Formula; Symmetry; System; Functional; Result; measured
MgZn2O3; I-4m2; at 6 GPa; r²SCAN; calculated smallest direct gap 2.048 eV; MgZn2O3 (alloy, P63mc): band gap = 3.99 eV (film, optical transmission)
BeZn2S3; #44; at 6 GPa; HSE06+BSE; refractive index at 589 nm with excitons 2.606; -